r2SCAN+U run on trititanium pentoxide in C2/m, #12 finished: shear modulus G = 75.2 GPa, E = 194 GPa, lateral contraction ratio ν = 0.29, volumetric mass density = 4.13 g/cc, hydrostatic bulk modulus = 143 GPa, universal anisotropy factor AU = 1.0 [expt.: density = 4.24 g/cm³ (monoclinic, theoretical density)]
r2SCAN+rVV10 run on Ga₂Te₂Se in Imm2, #44 finished: shear modulus G = 19.7 GPa, E = 48.8 GPa, lateral contraction ratio ν = 0.24, volumetric mass density = 5.36 g/cc, hydrostatic bulk modulus = 29.7 GPa, universal anisotropy factor AU = 1.3 [expt.: Ga2Te2Se (defect zincblende, periodic 2D vacancy structures, F-43m): bulk modulus = 45 GPa (powder, 300 K, high-pressure X-ray diffraction in diamond anvil cell)]
r2SCAN+rVV10 run on CuPt-ordered InSb₀.₅As₀.₅ finished: shear modulus G = 24.5 GPa, E = 63.3 GPa, lateral contraction ratio ν = 0.30, volumetric mass density = 5.64 g/cc, hydrostatic bulk modulus = 51.5 GPa, universal anisotropy factor AU = 0.67
r2SCAN meta-GGA run on YNi₃Rh₂ in Cmmm, #65 finished: shear modulus G = 80.0 GPa, E = 210 GPa, lateral contraction ratio ν = 0.31, volumetric mass density = 8.95 g/cc, hydrostatic bulk modulus = 183 GPa, universal anisotropy factor AU = 0.09
r2SCAN+U run on Ni₃OF₅ in P1, #1 finished: shear modulus G = 42.4 GPa, E = 114 GPa, lateral contraction ratio ν = 0.34, volumetric mass density = 4.81 g/cc, hydrostatic bulk modulus = 121 GPa, universal anisotropy factor AU = 3.4
r2SCAN meta-GGA run on Na₆PbO₅ in I4mm, #107 finished: shear modulus G = 36.4 GPa, E = 92.7 GPa, lateral contraction ratio ν = 0.27, volumetric mass density = 4.30 g/cc, hydrostatic bulk modulus = 67.5 GPa, universal anisotropy factor AU = 0.13
r2SCAN+rVV10 run on Rb₂AgNbSe₄ in Fddd, #70 finished: shear modulus G = 8.9 GPa, E = 23.2 GPa, lateral contraction ratio ν = 0.30, volumetric mass density = 4.52 g/cc, hydrostatic bulk modulus = 18.4 GPa, universal anisotropy factor AU = 1.7
r2SCAN meta-GGA run on TiFeSn in Pnma, #62 finished: shear modulus G = 58.4 GPa, E = 147 GPa, lateral contraction ratio ν = 0.26, volumetric mass density = 7.35 g/cc, hydrostatic bulk modulus = 98.2 GPa, universal anisotropy factor AU = 0.25